First-principles data

r2SCAN predicts that a neutral N interstitial (N_{i}) in VIr7 (Fm-3m) (32-atom cell, Ir-rich) has an E_f of 2.2 eV.
AM05 gives Y9Al3S2O (P-3m1) (remark: doubtful: it includes the strain energy of another functional's geometry) a mixing energy relative to Y3AlO and Y3AlS in the Pm-3m structure of 7.236 meV per atom.
SevenNet-l3i5 (machine-learned potential) gives a neutral H interstitial (H_{i}) in ThIrSi3 (I4mm) (25-atom cell, from the pure elements) an E_f of 0.4 eV.
MGGAC gives a (100)-cut slab of SrB2C2 (about 8 Å thick ({110} on the underlying tetragonal axes)) an electron affinity χ of 3.3 eV.
r2SCAN gives the (100) surface of SrAuP (I41md) (6.4 Å film) a surface energy of 1.0 J/m^2.
r2SCAN predicts that Ti substituting for Gd (Ti_{Gd}) in GdNiO3 (R-3c) (1 in 8) (remark: doubtful) has an average DOS within approximately ±0.4 eV of the Fermi level of 0.127 states/eV per atom.
r2SCAN gives Mg3Nb2O7F (P1) (close pair) a total magnetic moment per cell of 2 μ_B and a maximum local spin moment of 0.713 μ_B.
PBEsol predicts that ordered Mg1.75Cd0.25Si (P-43m) has a mixing energy relative to Mg2Si and Cd2Si in the Fm-3m structure of -7.107 meV per atom.
Measurements on BaMgGe (P4/nmm) find a volume of 28.42 Å³/atom (diffraction). HSE06 gives BaMgGe (Pnma) a cell volume per atom of 28 Å3/atom.
r2SCAN gives a neutral Rh monovacancy (V_{Rh}) in Mg2NbRh4In (P4/mmm) (32-atom cell) an average outward breathing displacement of the defect's nearest neighbours of -0.025 Å and a largest displacement of a host atom of 0.094 Å.
PBEsol gives Ta3W2Mo3 (Immm) a theoretical E_gap of 0.0 eV.
PBEsol gives ScCuPb (P-62m) an average DOS within approximately ±0.4 eV of the Fermi level of 0.307 states/eV per atom.
PET-OMAD-S (machine-learned potential) gives a (100)-oriented surface of Hf2CN (P4/nmm) (9.7 Å film) a surface energy of 3.3 J/m^2.
HSE06 predicts that a (010)-oriented surface of FePdSb4 (P21/c) (6.4 Å film) (remark: doubtful: the cells may differ in a second way, such as a distortion that only some of them made, so their differences needn't come from the stated change) has an average DOS within approximately ±0.2 eV of the Fermi level of 0.134 states/eV per atom.
HSE06 gives Ag4SnSb (P4/mmm) an average DOS within approximately ±0.2 eV of the Fermi level of 0.305 states/eV per atom.
r²SCAN+rVV10 gives a (110)-oriented surface of BaSr2CrF8 (P-1) (3.5 Å film) a maximum local spin moment of 3.243 μ_B.
LDA gives a 2D sheet of ZrPt2S2Se4 (Cm) (1 layer) (remark: doubtful) an electron affinity χ of 5.0 eV.
LDA predicts that Si substituting for P (Si_{P}) (site 2 of 2) in Al7P4As3 (R3) (1 in 12) (remark: doubtful: it includes the strain energy of another functional's geometry) has a substitution energy E_sub of 2.5 eV.
OFR2 predicts that In substituting for Sb (In_{Sb}) in anti-Th3P4-type Y4Sb3 (1 in 12) (remark: doubtful: it includes the strain energy of another functional's geometry) has a substitution energy E_sub of 1.4 eV.
r2SCAN gives a neutral Zn vacancy (site 2 of 3) in MgZnSe2 (P3m1) (36-atom cell, from the pure elements) an E_f of 4.0 eV.
r2SCAN predicts that a neutral Ru vacancy in Ta2RuAl3 (P63/mmc) (36-atom cell) has an average DOS within approximately ±0.4 eV of the Fermi level of 0.610 states/eV per atom.
HSE06 predicts that Hf4Mn2Ir4NiPtAl4 (I-42m) has a cell volume per atom of 15 Å3/atom.
r2SCAN gives a (110)-cut slab of MgNi2Ga (about 8 Å thick, with In for the outermost Ga) a theoretical E_gap of 0.0 eV.
PET-OMat-S+D3(BJ) (machine-learned potential) predicts that a sheet of AlPS4 (C2/m) (1 layer) has an energy of cleavage of 0.3 J/m^2.